Computed values

Crystal  Space group  System  Method  Remark  Result  observed
sodium cuprate(III)  C2/m  -  GGA-PBE  -  volume 12.2 Å³ per atom  volume 11.44 Å³/atom (diffraction)
Sr2MgB2O6  C2/m  (100) surface, 8.0 Å film  MACE-MPA-0+D3(BJ) (machine-learned potential)  -  surface energy 1.26 J/m²  -
W2MoCrN4  P-3m1  vanadium on the Cr site, site fraction 1/4  GGA-PBEsol  -  density of states within about 0.4 eV of the Fermi level 0.464 states/eV per atom; net spin moment of the cell 0.014 μB; largest spin moment on one atom 0.029 μB  -
Bi3SbS3Te3  Pm  -  PBE+D3(BJ)  doubtful  hole mass (harmonic mean over directions) 0.172 m_e  -
alpha-titanium nitride iodide  -  Cl on the I site (Cl(I)), site fraction 1/8  PBE+D3(BJ)  -  theoretical gap between filled and empty levels 0.000 eV  -
LaScNb2O8  I-4  -  rSCAN  -  formation energy -3.37 eV per atom  -
rock-salt thorium mononitride  Fm-3m  -  r²SCAN+SOC  -  density of states within about 0.4 eV of the Fermi level 0.439 states/eV per atom  -
RuCoSi2  P21  (100) surface, 4.6 Å film  GGA-PBE  -  net magnetic moment 0.13 μB per atom  -
BaNi2P2  I4/mmm  -  GGA-PBE  -  lattice constant a 3.952 Å; lattice constant c 11.97 Å; density 5.622 g/cm³; mean distance to the nearest neighbour 2.480 Å; shortest distance between two atoms 2.254 Å  a = 3.947, c = 11.82 Å
MnNiSeTe  P3m1  -  GGA-PBEsol  -  density of states within about 0.2 eV of the Fermi level 0.468 states/eV per atom; mean Fermi velocity 3.860 10⁵ m/s; spin polarisation near the Fermi level 37.15 %; largest spin moment on one atom 3.890 μB  -
monoclinic sodium hydroxide  P21/m  (010) slab, film thickness 8.4 Å  r²SCAN  -  theoretical smallest direct gap 3.291 eV  -
NbWTi2O8  Pm  -  r²SCAN  -  theoretical band gap 0.00 eV  -
InGa2As3  I-4m2  (100) slab, film thickness 10.4 Å  PET-OMAD-S (machine-learned potential)  -  surface energy 0.59 J/m²  -
CsAlS2  C2/c  -  GGA-PBEsol  -  bulk modulus 17 GPa  -
NiPt3Ge2Si2  Pm  -  GGA-PBE  -  density of states within about 0.4 eV of the Fermi level 0.298 states/eV per atom; energy of mixing from Ni2GeSi and Pt2GeSi in the P21/m structure -12.35 meV/atom  -
ordered Cd0.25Hg0.5Zn0.25Te  I-4  neutral Cd-on-Zn antisite defect (Cd(Zn)), supercell size: 32 atoms  GGA-PBE  -  theoretical widest gap near the Fermi level 0.294 eV; theoretical gap between filled and empty levels 0.294 eV  -
ordered AlSe0.5S0.5  P-6m2  P on the S site (P(S)), site fraction 1/8  PBEsol+D3(BJ)  doubtful: it includes the strain energy of another functional's geometry  substitution energy 2.22 eV  -
ordered Zr0.2Ti0.8N  Immm  (001) slab, film thickness 7.6 Å  optB88-vdW  doubtful: it includes the strain energy of another functional's geometry  surface energy 3.00 J/m²  -
NbMoSe4  Pmma  2D form, 1L  PBE+D3(BJ)  -  cleavage energy 0.60 J/m²  -
CoNiSi4  P4/mmm  (101) slab, film thickness 12.4 Å  LDA  -  density of states within about 0.2 eV of the Fermi level 0.279 states/eV per atom  -
Ag2CO3  P21/m  (001) surface, 4.9 Å film  GGA-PBEsol  -  electron affinity 4.30 eV  -
Mg2SnS3  Immm  (010) slab, film thickness 8.2 Å  r²SCAN  -  ionization potential 4.49 eV  -
MgZn3O4  P3m1  (11-20) surface, 4.9 Å film  GGA-PBE  -  ionization potential 5.81 eV  -
In2AlPSb2  P3m1  (11-20) slab, film thickness 8.7 Å  GGA-PBEsol  -  electron affinity 4.03 eV  -